DFT results

Task: estimate the LDA result for BiInAsSb (R3m) (remark: doubtful).
Answer: average Fermi velocity 9.549 10⁵ m/s

Task: estimate the PET-OMAD-S (machine-learned potential) result for a (1 0 0) slab of YSc2InN4 (I-4m2) (6.9 Å film).
Answer: surface energy γ 1.1 J/m²

Task: estimate the LDA result for the (110) surface of orthorhombic tridymite (SiO2) (C2221) (13.1 Å film) (remark: doubtful: it includes the strain energy of another functional's geometry).
Answer: surface energy γ 1.9 J/m²
Measurements on SiO2 (amorphous) find a mean surface energy of 0.259 J/m² (296 K, heat of solution).

Q: What does SCAN give for Cd substituting for Ge in Ni2Ge (P63/mmc) (25% Cd)?
A: The density of states within about 0.4 eV of the Fermi energy is 0.635 states/eV per atom.

Task: estimate the rev-vdW-DF2 result for an isolated sheet of Cr2Cl3Br3 (R3) (1 layer).
Answer: E_f -1.1 eV/atom

Task: estimate the MACE-MPA-0 (machine-learned potential) result for the (100) surface of AgCuAl (I4mm) (14.2 Å film).
Answer: surface energy γ 1.2 J/m²

Task: estimate the PBE result for a (0 1 0) slab of Nb3WSi8 (Immm) (12.2 Å film).
Answer: mean nearest-neighbor separation 2.580 Å, height difference between the highest and lowest nuclei in the film 10.52 Å and shortest interatomic distance d_min 2.524 Å

Q: What does PBE give for a Ta-on-Hf substitution (TaHf) in HfPtSi (Pnma) (1 in 8)?
A: The substitutional energy is 1.2 eV.

Task: estimate the rVV10 result for In7Sb7S7P2Te12 (P1) (middle pair) (remark: doubtful: the cells may differ in a second way, such as a distortion that only some of them made, so their differences needn't come from the stated change).
Answer: pair interaction energy (negative = attractive) 0.175 eV

Task: estimate the r2SCAN+rVV10 result for an isolated sheet of platinum disulfide (PtS2) (P-3m1) (3 layers) (remark: doubtful: it includes the strain energy of another functional's geometry).
Answer: cleavage energy E_cl 0.3 J/m²

Task: estimate the vdW-DF-C09 result for Ti2OSSe (P-6m2).
Answer: density of states within about 0.4 eV of the Fermi energy 0.646 states/eV per atom

Q: What does PBE give for a (11-20) slab of La2ScFeO6 (P-6m2) (5.7 Å film) (remark: not the ground state)?
A: The mean nearest-neighbor separation is 2.019 Å, the height difference between the highest and lowest nuclei in the film is 3.902 Å and the shortest interatomic distance d_min is 1.810 Å.

Task: estimate the HSE06 result for an isolated sheet of PdPtTa4S4Se8 (remark: doubtful: the step to a band edge, which was taken from another method's bands, may not hold here).
Answer: ionization potential (IP) 5.5 eV

Task: estimate the PBEsol result for the (110) surface of Heusler LiPd2Ga (Fm-3m) (8.4 Å film).
Answer: work function φ 4.2 eV

Q: What does rev-vdW-DF2 give for the neutral C interstitial (C(i)) in TaNbS4 (P-6m2) (24-atom cell, from the pure elements) (remark: doubtful: it includes the strain energy of another functional's geometry)?
A: The formation enthalpy is 3.1 eV.

Task: estimate the MACE-MPA-0 (machine-learned potential) result for Ba2ZrRuO6 (Fm-3m).
Answer: E_f -2.7 eV/atom

Task: estimate the PBE+D3 result for a (0 1 0) slab of In2AlAs2Sb (Imm2) (4.3 Å film) (remark: doubtful: it includes the strain energy of another functional's geometry).
Answer: surface energy γ 0.6 J/m²

Task: estimate the PBEsol result for a neutral vacancy on the C sublattice (VC) in 2H-silicon carbide (P6_3mc) (36-atom cell, C-rich).
Answer: formation enthalpy 4.5 eV

Task: estimate the r²SCAN result for a (1 0 0) slab of In2BAlN4 (I-4) (11.4 Å film).
Answer: ionization potential (IP) 5.2 eV

Task: estimate the r2SCAN+D3(BJ) result for α-AgF2 (Pbca).
Answer: average volume per atom 14 Å3/atom
In experiments on it, the volume is 13.80 Å³/atom (diffraction).

Task: estimate the PBEsol result for the (11-20) surface of InGaO3 (R3c) (5.3 Å film).
Answer: conduction band minimum below the vacuum level 5.4 eV

Task: estimate the LDA result for TaGeSi (Fdd2).
Answer: density of states within about 0.2 eV of the Fermi energy 0.353 states/eV per atom

Q: What does r2SCAN+rVV10 give for Pb2SnSe3 (P-3m1)?
A: The average volume per atom is 28 Å3/atom.

Q: What does PBEsol give for a slab cut parallel to the (11-20) plane of ZnSiPAs (about 8 Å thick (on the ordered crystal's own axes), with Bi for the outermost As)?
A: The ionization potential (IP) is 4.0 eV.